At the rSCAN level, CaTiCd₄Sb₄ [P2/m] ([010] axis strained uniaxially by +2.4%) shows a net magnetic moment of 0.19 μB per atom.
At the r²SCAN level, Rb₄MnO₄ [P1̄] shows a net magnetic moment of 0.33 μB per atom.
According to rev-vdW-DF2, CdI2-type cobalt dioxide has a net magnetic moment of 0.22 μB per atom.
According to LDA, MnCoNi₂ [Pmmm] has a net magnetic moment of 0.00 μB per atom.
According to PBEsol, CuCo₂Ni [Pmm2] (applied [100]–[001] shear of +3.38%) has a net magnetic moment of 1.00 μB per atom.
According to PBEsol, Fe₇CoPdNi₅ [P4mm] (remark: doubtful) has a net magnetic moment of 1.65 μB per atom.
According to LDA, Fe₂PCl [P4mm] (uniaxial strain ∥ [110]: +2%, transverse dimensions constant) has a net magnetic moment of 1.06 μB per atom.
At the PBEsol level, Cr₂TaNbO₈ [Imm2] shows a net magnetic moment of 0.50 μB per atom.
According to BLYP, γ′-Fe₃PdN has a net magnetic moment of 1.69 μB per atom.
According to LDA, FeCoNi [I4mm] (pressure: 16 GPa) has a net magnetic moment of 1.52 μB per atom. Experiment gives Fe0.333Co0.333Ni0.333 (alloy, Fm-3m) at ambient pressure a saturation moment per atom of 1.702 μB (5 K, SQUID magnetometry).
According to LDA, CoAgAl₂ [P4/mmm] has a net magnetic moment of 0.08 μB per atom.
At the PBE level, Co₂₂InC₆ [F4̄3m] shows a net magnetic moment of 0.81 μB per atom.
According to r²SCAN, PdNi₃ [P4/mmm] ([110] axis strained uniaxially by -3.6%) has a net magnetic moment of 0.64 μB per atom. In experiments on unstrained Ni0.75Pd0.25 (alloy, Fm-3m), the saturation moment per atom is 0.59 μB.
At the r²SCAN level, HfCrN₂ [P4/mmm] shows a net magnetic moment of 0.76 μB per atom.
At the PBE+D3(BJ) level, Re₂S₃Se [P3m1] (constrained to the W₂S₃Se lattice) shows a net magnetic moment of 0.04 μB per atom.
At the PBE level, CuTaCo₂ [P4/mmm] shows a net magnetic moment of 0.06 μB per atom.
According to r²SCAN, Mg₂CrMnF₁₀ [P2₁/c] has a net magnetic moment of 0.50 μB per atom.
At the PBEsol level, Co₃Zn₂O₈ [P6₃mc] shows a net magnetic moment of 0.23 μB per atom.
According to PBE, MnNiB₂P₂ [P1] (constrained to the MnIrB₂P₂ lattice) has a net magnetic moment of 0.51 μB per atom.
At the WC level, L10 iron palladium (FM spin arrangement) shows a net magnetic moment of 1.62 μB per atom. In the lab, Fe0.5Pd0.5 (alloy, Fm-3m) shows a saturation moment per atom of 1.604 μB.
According to LDA, NiAs-type iron telluride (initial symmetry P63/mmc) has a net magnetic moment of 0.64 μB per atom.
At the r2SCAN+rVV10 level, Zn2NiO3 [P-3m1] (-2% biaxial strain in the (0001) plane) shows a net magnetic moment of 0.00 μB per atom.
At the LDA level, MnFe2Ni3 [P4/mmm] (-0.5% biaxial strain in the (001) plane) shows a net magnetic moment of 0.97 μB per atom.
At the optB86b-vdW+U level, Fe₂OSe [Cmmm] (+2% biaxial strain parallel to (001), zero out-of-plane strain) shows a net magnetic moment of 0.00 μB per atom.